First-principles data

La<sub>2</sub>Cu<sub>3</sub>MnGe<sub>4</sub> (P-4m2, #115) / DFT-PBEsol / density of states within about 0.4 eV of the Fermi energy 0.440 states/eV per atom / spin polarization P close to the Fermi level -12.36 % / maximum atom-resolved spin moment 3.345 Bohr magnetons
YCo<sub>9</sub>Si<sub>2</sub> (I4<sub>1</sub>/amd, #141), nickel replacing cobalt (12-fold site), 1 of 18 replaced / DFT-r2SCAN / density of states within about 0.4 eV of the Fermi energy 0.919 states/eV per atom / spin polarization P close to the Fermi level -52.83 % / total spin moment per cell 21.39 Bohr magnetons / maximum atom-resolved spin moment 1.392 Bohr magnetons
MnPdCu<sub>4</sub> (F-43m, #216), neutral manganese antisite on the palladium site, cell size N<sub>atoms</sub> = 24 / HISS / density of states within about 0.4 eV of the Fermi energy 0.271 states/eV per atom / spin polarization P close to the Fermi level -11.68 % / total spin moment per cell 23.36 Bohr magnetons / maximum atom-resolved spin moment 4.588 Bohr magnetons
Sr<sub>2</sub>Fe<sub>3</sub>O<sub>3</sub>S<sub>2</sub> (Pbam, #55), neutral oxygen vacancy (6-fold site), cell size N<sub>atoms</sub> = 40 / DFT (LDA) / density of states within about 0.4 eV of the Fermi energy 0.633 states/eV per atom / spin polarization P close to the Fermi level -50.96 % / total spin moment per cell 41.2 Bohr magnetons / maximum atom-resolved spin moment 3.119 Bohr magnetons
ZrPt<sub>2</sub>Se<sub>4</sub>Te<sub>2</sub> (P3m1, #156) / HSE06+D3(BJ) / density of states within about 0.4 eV of the Fermi energy 0.133 states/eV per atom
VAu (P4/nmm), neutral Au vacancy, 32-atom cell / DFT-HSE06 / density of states within about 0.4 eV of the Fermi energy 0.666 states/eV per atom
YScPd2 (Fm-3m) / DFT-HSE06 / density of states within about 0.4 eV of the Fermi energy 0.514 states/eV per atom
Co<sub>3</sub>PdNi<sub>4</sub> (Pm, #6), rhodium replacing cobalt (next to 6 Co, 5 Ni and 1 Pd), 1 of 12 replaced / DFT-r2SCAN / density of states within about 0.4 eV of the Fermi energy 0.962 states/eV per atom / spin polarization P close to the Fermi level -70.88 % / total spin moment per cell 34.99 Bohr magnetons / maximum atom-resolved spin moment 2.050 Bohr magnetons
TiAl7 (C2/m), Nb substituting for Ti, 1 in 9 / DFT-HSE06 (remark: doubtful) / density of states within about 0.4 eV of the Fermi energy 0.397 states/eV per atom
LiUN2 (I41/amd) / PBEsol+SOC (remark: doubtful) / density of states within about 0.4 eV of the Fermi energy 0.874 states/eV per atom / maximum atom-resolved spin moment 0.572 Bohr magnetons / maximum absolute site-resolved orbital moment m<sub>orb</sub> 0.644 Bohr magnetons
IrRh<sub>5</sub>Co<sub>8</sub> (C2, #5) / DFT-r2SCAN / density of states within about 0.4 eV of the Fermi energy 1.009 states/eV per atom / spin polarization P close to the Fermi level -38.21 % / maximum atom-resolved spin moment 2.169 Bohr magnetons
Ta10CuPd (P-1) / DFT (LDA) / density of states within about 0.4 eV of the Fermi energy 0.837 states/eV per atom
PrRuSi (P4/nmm, #129) / BEEF-vdW / density of states within about 0.4 eV of the Fermi energy 1.610 states/eV per atom / spin polarization P close to the Fermi level 61.63 % / maximum atom-resolved spin moment 2.169 Bohr magnetons; vs expt.: ordered moment = 2.67 μB (for Pr, by neutron diffraction)
Y<sub>2</sub>Ni<sub>3</sub>IrGe<sub>4</sub> (P-4m2, #115) / HISS / density of states within about 0.4 eV of the Fermi energy 0.309 states/eV per atom
ordered Zr<sub>0.5</sub>Ti<sub>0.5</sub>Te<sub>2</sub> (P2/m, #10), neutral zirconium antisite on the titanium site, cell size N<sub>atoms</sub> = 24 / TM / density of states within about 0.4 eV of the Fermi energy 0.407 states/eV per atom
Y<sub>2</sub>GaSi<sub>2</sub> (P4/mbm, #127), neutral silicon antisite on the gallium site, cell size N<sub>atoms</sub> = 30 / mBEEF / density of states within about 0.4 eV of the Fermi energy 0.357 states/eV per atom
La<sub>8</sub>Ru<sub>3</sub>Pt<sub>2</sub> (P-1, #2), neutral ruthenium vacancy (7-fold site), cell size N<sub>atoms</sub> = 26 / DFT-PBEsol / density of states within about 0.4 eV of the Fermi energy 0.818 states/eV per atom
Ca<sub>5</sub>Ag<sub>2</sub>Cd (Fmmm, #69), indium replacing silver, 1 of 8 replaced / v2-sregTM / density of states within about 0.4 eV of the Fermi energy 0.739 states/eV per atom
Ta<sub>6</sub>NiGe<sub>2</sub> (P-62m, #189) / DFT-PBEsol (remark: doubtful: the average over energy may be far from the value at the Fermi level itself, and can even change the other way) / density of states within about 0.4 eV of the Fermi energy 0.601 states/eV per atom
Y6Sb2As3Te (P-1), neutral Te interstitial, 36-atom cell / DFT-HSE06 / density of states within about 0.4 eV of the Fermi energy 0.195 states/eV per atom
Sc<sub>2</sub>Cu<sub>5</sub>NiGe (Cm, #8) / DFT (LDA) / density of states within about 0.4 eV of the Fermi energy 0.491 states/eV per atom
ordered Ta<sub>1.5</sub>Nb<sub>1.5</sub>WC<sub>2</sub> (P3m1, #156) / DFT-HSE06 / density of states within about 0.4 eV of the Fermi energy 0.289 states/eV per atom
MoRh<sub>2</sub>Al (P4/mmm, #123) / DFT-PBEsol / density of states within about 0.4 eV of the Fermi energy 0.453 states/eV per atom
ZnNbF<sub>6</sub> (R-3, #148) / SOGGA (remark: doubtful: the average over energy may be far from the value at the Fermi level itself, and can even change the other way) / density of states within about 0.4 eV of the Fermi energy 0.979 states/eV per atom
Nb<sub>4</sub>ZnC<sub>2</sub>P (Amm2, #38) / DFT-r2SCAN / density of states within about 0.4 eV of the Fermi energy 0.322 states/eV per atom
UPtGa<sub>5</sub> (P4/mmm, #123), aluminum replacing gallium (12-fold site), x_Al = 20% / WC (remark: not the ground state) / density of states within about 0.4 eV of the Fermi energy 0.956 states/eV per atom / spin polarization P close to the Fermi level 34.63 % / total spin moment per cell 0.741 Bohr magnetons / maximum atom-resolved spin moment 0.721 Bohr magnetons
ordered V<sub>7</sub>W<sub>0.5</sub>Mo<sub>0.5</sub> (Cmmm, #65), neutral tungsten antisite on the vanadium site (site 2 of 6), cell size N<sub>atoms</sub> = 32 / OFR2 / density of states within about 0.4 eV of the Fermi energy 1.427 states/eV per atom
MgLa<sub>2</sub>Sn<sub>9</sub> (P4/mmm, #123), lead replacing tin (site 3 of 4), 1 of 18 replaced / PBEsol+D3(BJ) / density of states within about 0.4 eV of the Fermi energy 0.519 states/eV per atom
Zr<sub>2</sub>NiGe<sub>2</sub> (C2/m, #12), copper replacing nickel, 1 of 6 replaced / DFT-PBEsol / density of states within about 0.4 eV of the Fermi energy 0.518 states/eV per atom
ordered YTe<sub>0.5</sub>Se<sub>0.5</sub> (P4mm, #99), iodine replacing tellurium, 1 of 8 replaced / DFT-r2SCAN / density of states within about 0.4 eV of the Fermi energy 0.476 states/eV per atom
CuAl<sub>3</sub> (I4/mmm, #139), mercury replacing aluminum (site 1 of 2), 1 of 24 replaced / optB86b-vdW / density of states within about 0.4 eV of the Fermi energy 0.360 states/eV per atom
LaAg<sub>8</sub>Te<sub>6</sub> (R-3, #148), gold replacing silver (7-fold site), 1 of 16 replaced / vdW-DF-C09 / density of states within about 0.4 eV of the Fermi energy 0.392 states/eV per atom